{"compound": "TeO3", "space_group": "R-3c", "method": "hybrid DFT (HSE06)", "calculated width of the largest electronic gap close to E_F [eV]": 2.917, "calculated HOMO-LUMO energy gap ΔE_HL [eV]": 2.917, "experiment": "band gap = 3.25 eV (VF3-type rhombohedral (phase I, beta-TeO3), powder)"}
{"compound": "PdZnF4", "space_group": "I-4", "system": "neutral missing Pd atom, 24-site supercell", "method": "DFT (r2SCAN)", "calculated width of the largest electronic gap close to E_F [eV]": 1.730, "calculated HOMO-LUMO energy gap ΔE_HL [eV]": 0.000}